We ran PET-MAD-S 1.6 (machine-learned potential) on Mg2TiAu2Ga2 in R-3m and found that its elastic constant C44 is 47.67 GPa, its Poisson's ratio (Hill average) is 0.302, its longitudinal speed of sound in a polycrystal is 4.357 km/s, its transverse speed of sound in a polycrystal is 2.320 km/s and its elastic Debye temperature is 295.8 K. When MgHgTe2 in Pmn21 is calculated with DFT-PBEsol, the volume is 34 Å³ per atom. When KLiZn3O4 in Cm (+0.5% biaxial strain parallel to (001)) is calculated with DFT-HSE06, the calculated smallest direct gap is 3.330 eV. We ran HISS on UIrAl in P-62m and found that its net moment is 0.7 μB per atom. In the lab, it shows a saturation moment per atom of 0.32 μB (magnetization).